Computed values

Q: What does rVV10 give for graphite (carbon) (P6₃/mmc) (uniaxial strain ε = +1% along [1-100]) (remark: without LO-TO splitting)?
A: The top optical phonon is 1554 cm-1.
When unstrained C (hexagonal graphite, P63/mmc) is measured, the highest zone-centre phonon is 1588 cm⁻¹ (infrared spectroscopy).

Q: What does LDA give for Ba₄CaSe₅ (R-3m)?
A: The volume is 32.1 Å³/atom.